First-principles data

- gamma-TeO2 [P212121], (100) slab, 8.6 Å film: HISS theoretical minimum direct band gap 4.340 eV; vs observed: bulk TeO2 (alpha-TeO2 (paratellurite), P41212): smallest direct gap 3.79 eV (powder, diffuse reflectance spectroscopy)
- monoclinic FeNiB2 [P21/m], (010) slab, 7.5 Å film: DFT-r2SCAN (remark: doubtful) E_vac − E_F 5.1 eV
- orthorhombic Cd4SSe2Te [Amm2]: DFT-r2SCAN V/N 29 Å3/atom
- monoclinic Ni3Sb2As2 [P21/c], (010) slab, 12.7 Å film: DFT-r2SCAN surface energy γ 0.8 J m⁻²
- rhombohedral HfTiN2 [R3m], neutral point defect Hf_Ti, 28-atom cell, from the pure elements: DFT-r2SCAN formation energy 0.0 eV
- trigonal HgZn2S2Se [P3m1], (11-20) slab, 6.0 Å film: DFT (LDA) EA 4.2 eV
- Mg2ZrNi9 [R-3m], Ti substituting for Zr, 1 in 4: DFT-r2SCAN (remark: doubtful) spin polarisation near the Fermi level -30.19 %, total magnetization of the cell 9.727 μB, maximum spin magnetic moment on a single atom 0.341 μB
- trigonal CdI2 [P-3m1], freestanding sheet, 1 layer: r2SCAN+D3(BJ) CBM effective mass 0.47 m_e
- orthorhombic Ag3In [Pmmn], (001) slab, 15.3 Å film: TM theoretical VBM–CBM gap 0.0 eV
- monoclinic TiSn2PtS8 [P2/m], neutral point defect Pt_i, 24-atom cell: MS-B86bl electronic density of states near the Fermi level (within about 0.4 eV) 0.084 states/eV per atom
- BaCa3Pd [I4mm], Co substituting for Pd, 1 in 5: DFT-PBEsol substitution energy 2.1 eV
- monoclinic SrV3O8 [C2/m], (100) slab, 8.6 Å film: DFT-HSE06 theoretical VBM–CBM gap 2.4 eV
- Zr2AuAl2 [P4/mbm], Ag substituting for Au, 1 in 8: AM05 electronic density of states near the Fermi level (within about 0.4 eV) 0.453 states/eV per atom
- tetragonal Cs3CdCl5 [I4/mcm], neutral point defect Vac_Cs (10-fold site), 36-atom cell, from the pure elements: DFT-r2SCAN formation energy 5.7 eV
- orthorhombic HfSn2GeO8 [Immm]: SevenNet-0 (machine-learned potential) VRH shear modulus G 83.55 GPa, Young's modulus (Voigt–Reuss–Hill average) 216.7 GPa, VRH Poisson's ratio 0.297, v_L (polycrystal) 6.365 km/s, isotropic aggregate V_S 3.423 km/s, elastic-constant Debye temperature T_D 497.5 K
- monoclinic PdAu2Sn2Sb2 [C2/m], (110) slab, 11.9 Å film: MVS E_vac − E_F 4.5 eV
- tetragonal La2GaAl7 [P4mm], neutral point defect Vac_Al (site 3 of 5), 30-atom cell: r2SCAN+D3(BJ)-ATM (remark: doubtful: the average over energy may be far from the value at the Fermi level itself, and can even change the other way) electronic density of states near the Fermi level (within about 0.4 eV) 0.424 states/eV per atom
- tetragonal Pb3O4, point defect Mo_Pb (3-fold site), 1 in 12: MS2 theoretical max. energy gap near E_F 1.272 eV, theoretical E_gap (HOMO-LUMO) 1.272 eV; vs observed: undoped Pb3O4 (red lead, P42/mbc): band gap 2.14 eV
- orthorhombic FeCoGe4 [Cmmm]: DFT-r2SCAN V/N 17 Å3/atom
- hcp Co [P63/mmc], Sn substituting for Co, 1 in 36: DFT-r2SCAN unit cell dimension a 2.491 angstrom, unit-cell parameter c 4.053 angstrom, average distance from the dopant site to its 12 nearest neighbors 2.584 angstrom, change in average atomic volume 2.915 %
- orthorhombic AgCu5 [Amm2], (010) slab, 5.3 Å film: r2SCAN+D3(BJ) E_vac − E_F 4.4 eV
- Sn2Pb3Se5S [C2/m]: DFT-r2SCAN average distance between Sn and its 6 nearest neighbours 2.910 angstrom, average distance between Pb and its 6 nearest neighbours 3.011 angstrom
- trigonal P [P-3m1], freestanding sheet, 2 layers: r2SCAN+D3(BJ) ionization potential (IP) 5.9 eV
- tetragonal YTaO4 [I41md], (110) slab, 12.2 Å film: DFT-r2SCAN EA 3.2 eV
- tetragonal Cs2IrClBr5 [I4mm]: MACE-MPA-0 (machine-learned potential) bulk modulus B_0 10 GPa
- monoclinic Ge3Sb2Se3Te3 [Cm]: rVV10 electronic density of states near the Fermi level (within about 0.4 eV) 0.241 states/eV per atom
- monoclinic Hf2ZrSSe3Te2 [Cm]: HSE03 theoretical VBM–CBM gap 0.3 eV
- tetragonal Cd5SeTe4 [I-4m2], point defect Bi_Te (site 2 of 2), 1 in 12: DFT-r2SCAN substitution energy 2.2 eV
- Pt8In [I4/mmm], (100) surface, 8.4 Å film: MACE-MPA-0 (machine-learned potential) surface energy γ 1.9 J m⁻²
- Sc5SnTe5 [C2/m]: r2SCAN+SOC (remark: doubtful: it includes the strain energy of another functional's geometry) E_form -1.3 eV/atom
- orthorhombic In4Ga4Al4P11N [Fmm2]: PET-OMat-S (machine-learned potential) VRH shear modulus G 42.59 GPa, Young's modulus (Voigt–Reuss–Hill average) 107.5 GPa, largest normal-mode wavenumber at the simulation cell's Brillouin-zone center 543.2 cm-1, enthalpy of mixing ΔH_mix from the Pmm2 end members InGaAlN3 and InGaAlP3 36.57 meV atom⁻¹, VRH Poisson's ratio 0.262, hardness (Vickers, empirical estimate) 6.431 GPa
- cubic Ba3SiO5 [P-43m], point defect Bi_Si, 1 in 4: DFT-PBEsol substitution energy 7.7 eV